Computed values

Q: What does DFT-LDA give for a sheet of C (space group R-3m) (2 layers)?
A: The work function Φ is 4.65 eV.
When C (bilayer graphene on H-terminated SiC, P63/mmc) is measured, the work function is 4.92 eV (few layers, 2 layers, frequency-modulated Kelvin probe force microscopy).

Q: What does DFT (PBEsol) give for hcp Sc (10$\bar{1}$0) (space group P6$_{3}$/mmc) (film thickness 5.7 Å)?
A: The work function Φ is 3.50 eV.
In the lab, Sc (hcp, P63/mmc) shows a work function of 3.5 eV.